Computed values

r2SCAN gives K2Ce(PO4)2 [P21/c] a r2SCAN band gap without spin-orbit coupling of 1.76 eV. In the lab, K2Ce(PO4)2 (P21/c) shows a band gap of 2.46 eV (optical absorption).
r2SCAN predicts that (UO2)2(C2O4)(OH)2·2H2O [P-1] has a r2SCAN band gap without spin-orbit coupling of 2.46 eV.
r2SCAN gives Rb2TlAlF6 [Fm-3m] a r2SCAN band gap without spin-orbit coupling of 5.81 eV.
r2SCAN gives C10H8I2N2Zn [C2/c] a r2SCAN band gap without spin-orbit coupling of 2.60 eV.